Simulation summary

Compound  Symmetry  Case  Method  Remark  V/N [A^3/atom]  lab value
LuTaYZr  #25  -  GGA-PBEsol  -  23.5  -
CdSeTeZn  #156  -  GGA-PBE  -  29.7  -
scheelite NaO₄Re  -  -  GGA-PBEsol  -  13.9  -
Ca₂Co₃Si₄  #72  -  GGA-PBE  -  16.2  -
Hf₂N₃Nb  #139  +1.2% axial strain in the [001] direction  r2SCAN meta-GGA  -  11.4  -
HgS₂Zn  #115  +0.75% axial strain in the [100] direction  SevenNet-0 (machine-learned potential)  -  23.6  -
MgO₄Zn₃  #156  +1.5% axial strain in the [0001] direction  DFT-LDA  -  11.6  -
SnMoS3Se  P3m1  at 6 GPa  r2SCAN+rVV10  -  19.1  -
CsGa7  R-3m  -1% uniaxial strain along [0001]  DFT-LDA  -  21.8  unstrained CsGa7 (R-3m): volume 22.97 Å³/atom (diffraction)
AlCu  #59  (010) in-plane biaxial strain of +1.2%  r2SCAN meta-GGA  -  13.3  unstrained AlCu (C2/m): volume 14.03 Å³/atom (diffraction)
Sr2ZrRuO6  I4/m  +4.5% biaxial strain in the (001) plane  GGA-PBEsol  -  13.7  -
HfSSe  #160  -  rev-vdW-DF2  -  23.6  -
cubic double perovskite GaO₆SbSr₂  -  (110) in-plane biaxial strain of -1%  GGA-PBEsol  -  12.1  -
AlB₂GaN₄  #156  (0001) in-plane biaxial strain of +1.5%  MACE-MPA-0 (machine-learned potential)  -  8.6  -
In₂NP  #26  -  PET-MAD-S 1.6 (machine-learned potential)  -  20.1  -
IrRu₅  #155  -3% axial strain in the [112̄0] direction  r2SCAN meta-GGA  -  13.5  -
AsPTa₂  #44  (001) in-plane biaxial strain of -2%  GGA-PBE  -  16.4  -
In₂NSb  #8  -1.2% axial strain in the [100] direction  GGA-PBE  -  24.8  -
Co2PdNi  Pmmm  -  EAM (force field)  -  12.2  -
Mo₃S₈V  #187  -  PBE+D3(BJ)  -  17.1  -
AlMn₂Nb  #225  -  GGA-PBEsol  -  13.0  -
CoTe  #194  P = 2 GPa  GGA-PBE  -  17.2  -
Al2TaNbO8  Cm  -  SevenNet-l3i5 (machine-learned potential)  -  12.2  -
Br₄Ge  #14  (001) in-plane biaxial strain of +1.5%  r2SCAN+D3(BJ)  -  35.0  unstrained Br4Ge (P21/c): volume 34.68 Å³/atom (93 K, diffraction)
C40 Si₂Ta  #181  -  GGA-PBEsol  -  14.3  volume 14.47 Å³/atom (diffraction)
MgO₃Zn₂  #186  -  GGA-PBE  -  12.3  -
CHfNTa  #123  -  PET-OMAD-S (machine-learned potential)  -  11.2  -
Si  I4/mmm  -  SCC-DFTB (tight binding)  doubtful: it relaxed to a cell whose proportions differ from the given one's by over 8%  16.8  Si (Fd-3m): volume 20.02 Å³/atom (diffraction)
Hf₃S₈V  #164  -  rVV10  -  21.6  -
spinel MoNa₂O₄  -  -1% axial strain in the [001] direction  GGA-PBEsol  -  13.3  unstrained MoNa2O4 (Fd-3m): volume 13.50 Å³/atom (298 K, diffraction)
HgPbS₂  #160  P = 4.5 GPa  DFT-LDA  -  21.1  -
InAlB2N4  Pm  +1% biaxial strain in the (010) plane  GGA-PBE  -  10.7  -